Computed values

HfTaAsP [P-6m2] was studied in HSE06 (remark: doubtful: it includes the strain energy of another functional's geometry), where its formation energy equals -0.99 eV/atom.
Within PET-OMat-S (machine-learned potential), PbSi3Ge8 [P1] is found to have a transverse speed of sound in a polycrystal of 2.822 km/s and an elastic Debye temperature of 321.5 K.
Within PBEsol, MoRu2Cu [I4/mmm] is found to have a bulk modulus of 280 GPa.
Within r2SCAN, Lu2B [Fm-3m] is found to have a volume of 20.1 Å³/atom.
Ta3Fe3Ni3AlGa2 [Imm2] was studied in PBEsol+DMFT, where its largest lasting moment of a d shell in the paramagnet equals 0.832 μB, its largest instantaneous moment of a d shell equals 1.832 μB and its mass enhancement of the quasiparticles equals 1.891.
CdHfN2 [I41/amd] was studied in LDA, where its hole mass (harmonic mean over directions) equals 0.588 m_e.
ZnMoN2 [P63mc] (under biaxial strain of +2% in the (10-10) plane) was studied in r2SCAN+rVV10, where its volume equals 10.7 Å³/atom.
When Sc (P63/mmc) is measured, the volume is 25.00 Å³/atom (diffraction). alpha-scandium was studied in BLYP, where its volume equals 25.0 Å³/atom.
Within r2SCAN, RbScO2 [P63/mmc] (-1% uniaxial strain along [1-100]) is found to have a static dielectric constant of 16.3.
TiRhAl [P63/mmc] was studied in PBEsol, where its lowest optical phonon at the zone centre (negative if imaginary) equals -40.87 cm⁻¹.
MgHgO2 [R-3m] (at 16 GPa) was studied in PBEsol, where its volume equals 11.7 Å³/atom.
Within vdW-DF2, Zn4S3Te [P-4m2] is found to have a theoretical smallest direct gap of 0.623 eV.
Within LDA, LaCd2SnGe [I4mm] is found to have a theoretical band gap of 0.00 eV.
Ag2ZnO4 [I41/a] (in the Ag2CdO4 lattice) was studied in HISS, where its theoretical smallest direct gap equals 2.577 eV.
MgCd2Pd3Zn2 [Immm] was studied in PBEsol, where its longitudinal speed of sound in a polycrystal equals 4.348 km/s, its transverse speed of sound in a polycrystal equals 2.141 km/s and its elastic Debye temperature equals 286.1 K.
Within PET-OMAD-S (machine-learned potential), MoCuPt [I4mm] is found to have a lowest optical phonon at the zone centre (negative if imaginary) of 131.1 cm⁻¹.
Within HSE06+D3, YFBr2 [P63/mmc] is found to have a theoretical band gap of 5.12 eV.
AuNi2Zn [I-4m2] was studied in PET-OMat-S (machine-learned potential) (remark: without LO-TO splitting), where its highest zone-center phonon equals 221 cm-1.
In3PO7 [R3m] was studied in TASK (remark: doubtful), where its hole mass (harmonic mean over directions) equals 2.953 m_e.
Within HSE06, ScIn2AlN4 [Amm2] (at 12 GPa) is found to have a theoretical smallest direct gap of 2.675 eV.
Mg2AgGaTe4 [I-42m] (+3% uniaxial strain along [001]) was studied in AM05, where its energy relative to the unstrained cell equals 2.913 meV/atom and its uniaxial stress, positive in tension equals 0.795 GPa.
HgSnS [P3m1] was studied in PBEsol, where its elastic constant C44 equals 15.89 GPa, its Poisson's ratio (Hill average) equals 0.316, its longitudinal speed of sound in a polycrystal equals 2.254 km/s, its transverse speed of sound in a polycrystal equals 1.168 km/s and its elastic Debye temperature equals 133.7 K.
Within LDA, Cr7Ir [I4/mmm] (remark: doubtful) is found to have a density of states within about 0.2 eV of the Fermi level of 1.089 states/eV per atom, a spin polarisation near the Fermi level of 41.69 % and a largest spin moment on one atom of 1.175 μB.
Within PET-MAD-S 1.6+D3(BJ) (machine-learned potential), Li7TaO6 [R3] (-2.4% axial strain in the [0001] direction) is found to have an energy relative to the unstrained cell of 2.686 meV/atom and a uniaxial stress, positive in tension of -3.937 GPa.